crystal & space group & case & method & remark & result & expt. \\
\hline
Be₅Zn & F-43m, #216 & - & HSE06 & - & Poisson's ratio (Voigt–Reuss–Hill average) 0.129; longitudinal acoustic velocity (polycrystalline average) 8.956 km s⁻¹; speed of sound (shear waves, polycrystal) 5.845 km s⁻¹; elastic Debye temperature θ_D 915.2 K & - \\
LiYSSe & R3m, #160 & - & PBEsol & - & harmonic mean of the directional hole effective masses 0.756 mₑ; Hill-averaged shear modulus G_H 29.46 GPa; VRH Young's modulus 73.53 GPa; C11 107.9 GPa; C12 30.86 GPa & - \\
CaZrN₂ & R-3m, #166 & +1% biaxial strain in (0001), no Poisson relaxation & AM05 & - & computed E_g^dir 1.056 eV & - \\
IrRh₃ & Cmmm, #65 & - & LDA & - & cell volume per atom 13 Å³/atom & - \\
Ge4Si3C & Pm & -3.6% biaxial strain in the (100) plane, other dimensions held & PBEsol & without LO-TO splitting & ω_max(Γ) 626 cm-1 & - \\
Cu₂SiO₃ & Cmc2₁, #36 & +1.6% biaxial strain in (100), no Poisson relaxation & HSE06+D3(BJ) & - & computed E_g^dir 2.742 eV; E(ε) − E(0) 7.225 meV/atom; average in-plane stress (tensile positive) 5.749 GPa & - \\
Pd₃Te₂ & R32, #155 & - & PBEsol+DMFT & - & largest long-lived d-shell local moment in the paramagnetic state 0.018 μB; largest instantaneous d-shell moment m_inst 0.736 μB; quasi-particle mass in units of the bare band mass 1.040 & - \\
In₆AsP₂Sb₃ & C2/m, #12 & - & r2SCAN & - & bulk modulus B 65 GPa & - \\
SnS (tin(II) sulfide) & Pnma, #62 & uniaxial strain ∥ [001]: +1.2% & r2SCAN & doubtful: it relaxed to a cell whose proportions differ from the given one's by over 8% & computed E_g^dir 1.502 eV & unstrained SnS (alpha-SnS, orthorhombic Pnma): smallest direct gap 1.3 eV (single crystal, 300 K, spectroscopic ellipsometry) \\
PbSe₂ (lead diselenide) & I4/mcm, #140 & uniaxial strain ∥ [100]: -0.75% & r2SCAN & - & cell volume per atom 27 Å³/atom & - \\
InGa₃N₄ & R3m, #160 & - & PET-OMat-S (machine-learned potential) & without LO-TO splitting & ω_max(Γ) 683 cm-1 & - \\
Ba₂SrRuO₆ & I4/m, #87 & under biaxial strain of -1% in the (001) plane & PET-OMat-S (machine-learned potential) & not the ground state & wavenumber of the lowest-lying optical phonon at the Brillouin zone centre (negative if imaginary) 52.59 cm-1 & - \\